| compound | symmetry | functional | average volume per atom [Å³/atom] | experiment |
|---|---|---|---|---|
| AlNi9Si2 | P4/mmm | r2SCAN meta-GGA | 10.6 | - |
| Sc4CS3 | I4/mmm | r2SCAN meta-GGA | 16.6 | - |
| Sn2NpKCl8 | P-1 | r²SCAN+rVV10 | 30.6 | - |
| Ni2VO7P | Cm | r²SCAN+U | 11.1 | - |
| Y8Te3Se3S | R-3m | r²SCAN+rVV10 | 27.0 | - |
| Zr2UF12 | C2/m | r²SCAN+U | 13.4 | - |
| Ga2Zn2Y | I4/mmm | r2SCAN meta-GGA | 17.9 | - |
| C6H16Cl2N2Pd | Cc | r²SCAN+rVV10 | 9.2 | volume = 9.48 Å³/atom (100 K, diffraction) |